- rhombohedral SnGeSeTe (R3m), under biaxial strain of +3% in the (0001) plane: PBEsol unit-cell edge length a 4.303 Å, c lattice constant 20.23 Å, crystal density 6.112 g/cm³, average nearest-neighbor distance 2.890 Å, shortest Ge nearest-neighbour distance 2.895 Å, longest center-to-vertex distance in the Ge coordination polyhedron 3.000 Å
- tetragonal Hf3ZrO8 (I-42m): PBEsol average volume per atom 10.9 Å^3/atom
- beta′-AgZn (Pm-3m), under biaxial strain of +2% in the (001) plane: PET-OMAD-S (machine-learned potential) average volume per atom 15.2 Å^3/atom [experiment: unstrained AgZn (Pm-3m): volume 15.72 Å³/atom (diffraction)]
- SnSi3C4 (P3m1): PET-OMAD-S (machine-learned potential) average volume per atom 11.7 Å^3/atom
- tetragonal Cd3SeTe2 (I-4m2), [100] axis strained uniaxially by -3.6%: PBEsol calculated energy band gap 0.32 eV
- cubic Ac2ZnSn (Fm-3m), +1% biaxial (001) strain at constant perpendicular cell length: MACE-MPA-0 (machine-learned potential) frequency of the lowest Γ-point optical mode (negative values denote imaginary frequencies) 67.84 cm-1
- hexagonal PbZnS2 (P-6m2), under 0.5 GPa: rev-vdW-DF2 volumetric change -3.085 %
- tetragonal InGaAl2N4 (P-42m), under biaxial strain of +1.5% in the (100) plane: MACE-MPA-0 (machine-learned potential) E(ε) − E(0) 3.853 meV/atom, half-trace of the in-plane stress tensor (compression negative) 3.351 GPa
- trigonal ScGe2SbTe5 (P3m1): HSE06 calculated energy band gap 0.65 eV
- wurtzite InSb, [1-100] axis strained uniaxially by +2.4%: PET-OMat-S (machine-learned potential) E(ε) − E(0) 3.423 meV/atom, σ_uniaxial (tensile > 0) 1.263 GPa
- tetragonal Ba3ZnP2O (P4/mmm): HSE06@PBE calculated direct gap Eg,dir 1.280 eV
- trigonal LaLuO3 (P3m1), +6.75% shear deformation between [0001] and [1-100]: PBE E(ε) − E(0) 11.68 meV/atom, shear component of the stress tensor 3.563 GPa
- anatase HfO2: WC calculated direct gap Eg,dir 4.470 eV [experiment: HfO2 (monoclinic, P21/c): smallest direct gap 5.61 eV (powder, 300 K, diffuse reflectance)]
- ErTaO4 (I-4m2): r²SCAN near-Fermi-level density of states (DOS, window half-width ≈ 0.2 eV) 0.880 states/eV per atom, spin polarization near the Fermi level -100 %, maximum local spin moment 2.903 Bohr magnetons
- Ni: PBEsol average nearest-neighbor distance 2.453 Å, unit-cell edge length a 3.468 Å, mean bond length between the Ni site and its 12 nearest neighbours 2.453 Å [experiment: a = 3.516 Å (X-ray diffraction)]
- rock-salt PbTe, [001] axis strained uniaxially by +1.2%: PBE average volume per atom 36.0 Å^3/atom [experiment: unstrained PbTe (Fm-3m): volume 33.61 Å³/atom (298 K, diffraction)]